DFT results

Formula, Space group, Case, Theory, Volume per atom [Å3/atom], observed
ScPtCuAl, #216, -, r2SCAN+D3(BJ)-ATM, 15.2, -
zinc sulphide, #136, -, GAM, 21.7, "ZnS (4-layer polytype, P63mc): volume = 19.81 Å³/atom (diffraction)"
K₄CuBr₅, #160, -, r2SCAN meta-GGA, 41.8, -
Ga₇P₄Sb₃, #160, +1.5% biaxial strain in the (11-20) plane, PET-OMat-S (machine-learned potential), 25.2, -
TaCo2Al5, I4/mmm, at 6 GPa, r2SCAN meta-GGA, 13.0, -
AgCu₂Al₄, #166, -, r2SCAN meta-GGA, 14.8, -
BaCdPt, #129, +2.4% biaxial strain in the (001) plane, PET-OMAD-S (machine-learned potential), 26.7, -
monoclinic indium germanate, -, -, HSE06 hybrid DFT, 13.0, "volume = 12.73 Å³/atom (300 K, diffraction)"
hematophanite-type Pb₄Fe₃O₈Br, -, at 3 GPa, DFT (PBEsol), 13.9, -
V₂Cr₃, #139, -1% biaxial strain in the (001) plane, r2SCAN meta-GGA, 11.8, -
manganese mononitride, #139, -, PET-OMat-S (machine-learned potential), 8.4, -
Sr₂SiGeH₁₂, #166, -1.2% biaxial strain in the (0001) plane, MACE-MPA-0+D3(BJ) (machine-learned potential), 10.1, -